Simulation summary

At the MACE-MPA-0 (machine-learned potential) level, LiBaScP2 (lithium barium scandium phosphide) [I-4m2] shows a bulk modulus of 50 GPa. According to r²SCAN+D3(BJ), VZrS3Se [Cm] has a formation energy of -1.4 eV per atom. According to HSE06, BaSc2As2 [I4/mmm] has a density of states within about 0.2 eV of the Fermi level of 0.793 states/eV per atom, a shear modulus (Hill average) of 22.61 GPa, a Young's modulus (Hill average) of 57.85 GPa, an elastic constant C11 of 99.26 GPa, an elastic constant C12 of 20.94 GPa and an elastic constant C13 of 20.99 GPa. At the vdW-DF3-opt2 level, Ti3Se2S4 [C2/m] shows a volume of 20 Å³ per atom. According to r²SCAN+D4, CaO (calcium oxide) (shear strain of +5.4% between the [110] and [001] directions) has a calculated band gap of 4.1 eV. In experiments on unstrained CaO (Fm-3m), the optical gap is 6.9 eV (at an unstated temperature). At the LDA level, LiCaIrH6 [F-43m] shows a static dielectric constant of 11. According to LDA, ZrTiSi2 (zirconium titanium silicide) [Pmc2_1] has a volume of 16 Å³ per atom. According to rMS-RPBEl, Ga3PSb2 [I-4m2] (pressure: 1.5 GPa) has a volume of 26 Å³ per atom. According to revM11, C40 chromium disilicide has a calculated smallest direct gap of 6.305 eV. As measured, it has a smallest direct gap of 0.67 eV (optical absorption). At the HSE03 level, MgYAlSi2 (magnesium yttrium aluminum silicide) [P3m1] (remark: without LO-TO splitting) shows a highest zone-center phonon of 368 cm⁻¹. At the HSE06 level, CsScS2O8 [P-3m1] (on the lattice of RbScS2O8) shows a calculated smallest direct gap of 6.320 eV. At the PET-OMAD-S+D3(BJ) (machine-learned potential) level, GeSi4C5 [I-4] shows a bulk modulus of 213 GPa. According to PBEsol, WTiRu2C4 (tungsten titanium ruthenium carbide) [Pmm2] has a phonon-limited resistivity at 300 K of 22 μΩ cm. At the PBEsol level, WIr3 intermetallic [Pm-3m] shows an electron-phonon coupling constant λ of 0.501 and an electrons' mean free path at 300 K of 5.339 nm. According to r2SCAN, Sc3CoIn2 intermetallic [P4/mmm] has a density of states within about 0.2 eV of the Fermi level of 0.332 states/eV per atom, a spin polarisation near the Fermi level of 6.68 % and a largest spin moment on one atom of 1.568 μB. According to HISS, Hf2FePd9 intermetallic [P-3m1] (remark: not the ground state) has a calculated band gap of 0.0 eV. At the B3LYP level, In3Al2P2As3 [R3m] shows a volume of 26 Å³ per atom. According to HISS, TaNb5 intermetallic [Cmmm] (same cell size and shape as TaMo5) has a density of states within about 0.2 eV of the Fermi level of 1.015 states/eV per atom. According to DD-RSH-CAM, OsP4 (osmium tetraphosphide) [C222_1] (same cell size and shape as FeP4) has a calculated smallest direct gap of 1.781 eV. When unstrained OsP4 (h, triclinic, P-1) is measured, the band gap is 0.6 eV (powder, 450 to 500 K, thermal gap, twice the resistivity activation energy, resistivity vs temperature). At the PET-OMAD-S (machine-learned potential) level, YScCu2Ga2 intermetallic [P-3m1] (remark: without LO-TO splitting) shows a highest zone-center phonon of 236 cm⁻¹. At the HSE06 level, Pt3Ir3GeSi2 [P-62m] shows a density of states within about 0.2 eV of the Fermi level of 0.457 states/eV per atom. According to PBEsol+D3(BJ), Ba2SrLu4O9 (barium strontium lutetium oxide) [R3] has an energy of mixing from Ba3Lu4O9 and Sr3Lu4O9 in the R3 structure of -11.32 meV/atom. According to TASK, In2Al3As5 (indium aluminum arsenide) [Imm2] has a calculated band gap of 2.2 eV. At the r2SCAN level, LaGeTaO6 [P-31c] shows an electron effective mass of 1.09 electron masses. According to HSE06, FrCsPb2F6 (francium cesium lead fluoride) [Fm-3m] ((111)-plane biaxial strain: -1.6%) has a volume of 23 Å³ per atom. At the HSE06+BSE level, HfO2 [P42/nmc] shows a refractive index at 589 nm with excitons of 2.300. As measured, HfO2 (phase not stated) has a refractive index of 2.122 (at 589 nm). At the LDA level, Ti6RhNi intermetallic [Pm-3] shows a volume of 14 Å³ per atom. According to r2SCAN, Sn4SiGe3 [P3m1] has a volume of 28 Å³ per atom. According to PBEsol, AlBN2 [P-4m2] (+0.75% biaxial strain in the (110) plane) has a lowest optical phonon at the zone centre (negative if imaginary) of 418.1 cm⁻¹, a mean lattice thermal conductivity at 300 K of 110.5 W/(m K), a lattice thermal conductivity across the c axis at 300 K of 116.7 W/(m K), a lattice thermal conductivity along the c axis at 300 K of 97.92 W/(m K) and a mean lattice thermal conductivity at 300 K with a single isotope of each element of 113.1 W/(m K). At the LDA level, In2SnTe5 (indium tin telluride) [P1] shows a formation energy of -0.1 eV per atom. At the r2SCAN level, AgYTe2 (silver yttrium telluride) [R3m] (remark: without LO-TO splitting) shows a highest zone-center phonon of 212 cm⁻¹. According to r2SCAN, MgZrPdGa intermetallic [F-43m] has a formation energy of -0.6 eV per atom.